First-principles data

With GGA-PBEsol, we obtain for orthorhombic manganese(II) telluride (Cmc21) a net magnetization of 0.00 Bohr magnetons per atom.

In the lab, CrMnO4 (Cmcm) shows a = 5.588, b = 8.457, c = 6.521 Å (298 K, diffraction, on the paper's own axes). Calculations on orthorhombic chromium manganese oxide CrMnO4 (Cmcm) with PBE+U yield a lattice parameter a of 5.627 Å, a lattice parameter b of 8.586 Å and a cell parameter along the c axis of 6.692 Å.

Calculations on monoclinic TaNb3As2Sb2 (Cm) with GGA-PBEsol yield an average Sb-site bond length (6 nearest neighbors) of 2.753 Å.

Calculations on cubic vanadium dioxide (Fm-3m) with GGA-PBEsol yield a wavenumber of the lowest-lying optical phonon at the Brillouin zone centre (negative if imaginary) of 99.01 cm⁻¹.